Simulation summary

## rhombohedral PrYO2 (space group R-3m)
MACE-MPA-0 (machine-learned potential) results
cell volume per atom: 20.8 Å³/atom

## Ti2TaW5 (space group C2/m)
hybrid DFT (HSE06) results
cell volume per atom: 16.1 Å³/atom

## Ta2ZnAl (space group Amm2), +1% biaxial strain in the (001) plane
hybrid DFT (HSE06) results
cell volume per atom: 16.5 Å³/atom

## calcite calcium carbonate (space group R-3c), at 7.5 GPa
DFT-PBEsol results
cell volume per atom: 11.2 Å³/atom
lab value: CaCO3 (R-3c) at ambient pressure: volume 12.27 Å³/atom (diffraction)

## orthorhombic AuS2I (space group C2221)
rVV10 results
cell volume per atom: 29.4 Å³/atom

## rhombohedral LiK2BiBr6 (space group R3)
HISS results
cell volume per atom: 33.0 Å³/atom

## tetragonal Mg4LaCd (space group P4/mmm)
AM05 results
cell volume per atom: 24.2 Å³/atom

## monoclinic MgAgAl4 (space group C2/m)
DFT (r2SCAN) results
cell volume per atom: 17.1 Å³/atom

## Sr2CaIn3Bi6 (space group C2/m)
vdW-DF-cx results
cell volume per atom: 30.4 Å³/atom

## monoclinic ordered CdSe0.75Te0.25 (space group Pm)
Stillinger-Weber (force field) results
cell volume per atom: 29.2 Å³/atom

## hexagonal V2Cu3Ir3 (space group P-6m2)
DFT (r2SCAN) results
cell volume per atom: 13.0 Å³/atom

## orthorhombic TaRh2B4 (space group Immm)
r²SCAN+D3(BJ)+SOC results
cell volume per atom: 9.3 Å³/atom

## Cd2HfO4 (space group C2/m), +0.75% biaxial strain in the (001) plane
r²SCAN+rVV10 results
cell volume per atom: 13.4 Å³/atom

## 3R β-CuCNS (space group R3m)
rev-vdW-DF2 results
cell volume per atom: 17.2 Å³/atom
lab value: CuCNS (Pbca): volume 16.53 Å³/atom (diffraction)

## orthorhombic SrCuZn2Ga (space group Imm2)
PET-MAD-S 1.6 (machine-learned potential) results
cell volume per atom: 19.3 Å³/atom

## tetragonal Pt8NiPd (space group P4/m), -0.8% biaxial strain in the (001) plane
DFT (r2SCAN) results
cell volume per atom: 14.8 Å³/atom

## tetragonal BaMgW2O8 (space group I-4m2)
PET-OMAD-S (machine-learned potential) results
cell volume per atom: 16.2 Å³/atom

## tetragonal NbMoPt6Zn4 (space group I4/mmm)
DFT (LDA) results
cell volume per atom: 14.2 Å³/atom

## orthorhombic ordered Mg0.5Cd0.5O (space group Pmmn)
DFT-PBEsol results
cell volume per atom: 11.3 Å³/atom

## monoclinic ordered PtZr0.5Ti0.5S2Se2 (space group C2/m)
HSE06+D3(BJ) results
cell volume per atom: 19.6 Å³/atom

## orthorhombic Hf3VO8 (space group Immm)
hybrid DFT (HSE06) results
cell volume per atom: 11.9 Å³/atom

## cubic Zn2ZrO4 (space group Fd-3m)
r²SCAN+rVV10 results
cell volume per atom: 11.6 Å³/atom

## cubic Fe2NiGa (space group F-43m)
DFT (r2SCAN) results
cell volume per atom: 11.7 Å³/atom
lab value: Fe2NiGa (Fm-3m): volume 12.07 Å³/atom (diffraction)

## trigonal Ga4B2As3Sb3 (space group P3m1), +0.5% biaxial strain in the (0001) plane
DFT-PBEsol results
cell volume per atom: 22.5 Å³/atom

## MgZn3Te4 (space group P-43m)
PET-OMat-S+D3(BJ) (machine-learned potential) results
cell volume per atom: 29.4 Å³/atom

## orthorhombic Zr2CB (space group Pmma)
DFT (r2SCAN) results
cell volume per atom: 13.9 Å³/atom

## monoclinic ordered Ti2P0.5As0.5Bi (space group P2/m)
r²SCAN+SOC results
cell volume per atom: 19.6 Å³/atom

## CdB2PbO6 (space group R-3), +2.4% biaxial strain in the (10-10) plane
DFT (r2SCAN) results
cell volume per atom: 11.6 Å³/atom

## Ca2MgZnGa4Al2 (space group C222)
r²SCAN+SOC results
cell volume per atom: 20.0 Å³/atom

## hexagonal CaNiAg4 (space group P-6m2)
DFT (r2SCAN) results
cell volume per atom: 19.3 Å³/atom

## tetragonal SrAgZnSi2 (space group I-4m2)
HSE12s results
cell volume per atom: 19.9 Å³/atom

## LiCu2VSeS3 (space group Cm)
hybrid DFT (HSE06) results
cell volume per atom: 22.7 Å³/atom